Q: What does DFT-r2SCAN give for Lu2Sc4Bi3Te3 in C2/m?
A: The average distance from Sc to its 6 nearest neighbors is 2.994 Å and the average distance from Lu to its 6 nearest neighbors is 3.032 Å.

Q: What does MACE-MPA-0 (machine-learned potential) give for Zr2Hf2O in P4/mmm, tetragonal (remark: without LO-TO splitting)?
A: The highest optical phonon frequency at Γ is 397 1/cm.

Q: What does DFT-HSE06 give for Sc3Pt2Zn in P4/mmm (remark: without LO-TO splitting)?
A: The highest optical phonon frequency at Γ is 309 1/cm.

Q: What does optPBE-vdW give for InAlBAs3 in Pmn21?
A: The formation energy is -0.1 eV per atom.

Q: What does DFT-PBEsol give for PbCsI3 in I4/mcm, tetragonal?
A: The formation energy is -1.2 eV per atom.
In experiments on PbCsI3 (Pnma), the formation enthalpy is -538.9 kJ/mol (solution calorimetry in DMSO).

Q: What does DFT-r2SCAN give for CaN6 in Fddd, orthorhombic (constrained to the SrN6 lattice)?
A: The calculated min. direct gap is 3.807 eV.

Q: What does DFT-HSE06 give for AlB2-type ZrB2 in P6/mmm, hexagonal?
A: The density of states within about 0.4 eV of the Fermi energy is 0.083 states/eV per atom.

Q: What does DFT (LDA) give for Pt2SSe3 in Cm, monoclinic?
A: The density of states within about 0.2 eV of the Fermi energy is 0.141 states/eV per atom.

Task: estimate the mBEEF result for Ti3MoC4 in I4/mmm, tetragonal.
Answer: density of states within about 0.2 eV of the Fermi energy 0.288 states/eV per atom

Q: What does DFT-r2SCAN give for SnPb3Te4 in R-3m, rhombohedral (remark: without LO-TO splitting)?
A: The highest optical phonon frequency at Γ is 126 1/cm.
As measured, Sn0.25Pb0.75Te (alloy, Fm-3m) has a highest zone-centre phonon of 35.7 cm⁻¹ (film, 300 K, infrared reflectivity).

Task: estimate the HLE16 result for AgBa2P in R-3m, rhombohedral.
Answer: mean electronic dielectric constant ε∞ 7.395 and n_avg (long-wavelength limit, mean over directions) 2.719

Task: estimate the r2SCAN+D3(BJ)+SOC result for AlCuW in P3_112, trigonal.
Answer: formation energy 0.2 eV per atom

Task: estimate the SCAN result for TlBiS2 in R3m.
Answer: calculated min. direct gap 0.889 eV
Experiment gives TlBiS2 (R-3m) a band gap of 0.4 eV.

Task: estimate the r2SCAN+rVV10 result for WTe2 in R3m, rhombohedral ((0001) plane strained biaxially by +1.5%) (remark: doubtful: two programs disagree under rev-vdW-DF2).
Answer: strain perpendicular to the (0001) plane -1.013 %

Q: What does PET-MAD-S 1.6 (machine-learned potential) give for Sn2F3I in Cmcm, orthorhombic?
A: The formation energy is -2.0 eV per atom.

Q: What does DFT-r2SCAN give for CuPtCoTi in F-43m, cubic?
A: The lattice parameter a is 5.932 Å, the ρ_calc is 11.63 g/cm^3 and the mean distance to the closest neighbouring atom is 2.569 Å.

Q: What does DFT-HSE06 give for SnSi3 in Cmcm, orthorhombic (-2.25% biaxial strain in (100), no Poisson relaxation)?
A: The calculated bandgap energy is 0.0 eV.

Task: estimate the DFT-PBEsol result for Al3InP4 in Pmm2, orthorhombic (constrained to the InAl3As4 lattice) (remark: without LO-TO splitting).
Answer: highest optical phonon frequency at Γ 381 1/cm

Task: estimate the MACE-MPA-0 (machine-learned potential) result for In2NaI3 in Immm, orthorhombic ((010) plane strained biaxially by -1.5%).
Answer: elastic strain energy 2.309 meV/atom and ⟨σ∥⟩ (tension positive) -0.627 GPa

Task: estimate the DFT-PBEsol result for Al3GaBAs5 in R3m, rhombohedral ((0001) plane strained biaxially by -0.75%).
Answer: frequency of the lowest Γ-point optical mode (negative values denote imaginary frequencies) 47.16 1/cm

Q: What does DFT-r2SCAN give for chalcopyrite ZnSiAs2 (under 0.5 GPa)?
A: The V/N is 21 A^3/atom.

Q: What does Stillinger-Weber (force field) give for Zn5STe4 in R3m, rhombohedral?
A: The V/N is 27 A^3/atom.

Q: What does PBE0 give for Sr4N2HCl in R-3m, rhombohedral?
A: The bulk modulus K is 47 GPa.

Q: What does AM05 give for CuRu in Pmma, orthorhombic (remark: doubtful)?
A: The density of states within about 0.2 eV of the Fermi energy is 0.948 states/eV per atom and the mean magnitude of the group velocity on the Fermi surface is 2.973 10⁵ m/s.

Q: What does DFT-r2SCAN give for SiO2 in Pnma, orthorhombic (remark: without LO-TO splitting)?
A: The highest optical phonon frequency at Γ is 1020 1/cm.
In the lab, SiO2 (rutile (stishovite), P42/mnm) shows a highest zone-centre phonon of 967 cm⁻¹ (Raman scattering).

Task: estimate the SCAN+rVV10 result for RuCaN in P4_2/mmc, tetragonal.
Answer: formation energy -0.6 eV per atom

Task: estimate the DFT (LDA) result for In3Al3Fe4Mn2 in I4/mmm, tetragonal.
Answer: density of states within about 0.4 eV of the Fermi energy 1.098 states/eV per atom, degree of spin polarisation around EF -58.66 % and largest local magnetic moment (spin contribution) 2.587 μ_B

Q: What does DFT-PBEsol give for TiTa3N2 in P3m1, trigonal?
A: The elastic modulus C33 is 447.4 GPa, the elastic modulus C44 is 120.5 GPa, the direction-averaged Drude plasma frequency is 5.213 eV, the in-plane Drude plasma frequency is 4.857 eV, the c-axis unscreened plasma energy is 5.859 eV and the bulk resistivity × MFP, directional mean is 10.82 10⁻¹⁶ Ω m².

Q: What does evGW@r2SCAN give for C2HgN2Te2 in P21/c?
A: The calculated min. direct gap is 3.987 eV.

Task: estimate the DFT-PBEsol result for ZnMgSe2 in Pmn2_1, orthorhombic.
Answer: static k value 9

Q: What does DFT-HSE06 give for GaPt8 in I4/mmm, tetragonal?
A: The density of states within about 0.2 eV of the Fermi energy is 0.735 states/eV per atom.

Q: What does DD-r2SCANH give for V2MgO6 in C2/m, monoclinic (remark: doubtful: this method may have relaxed the cell to another structure than the given one)?
A: The calculated bandgap energy is 5.3 eV.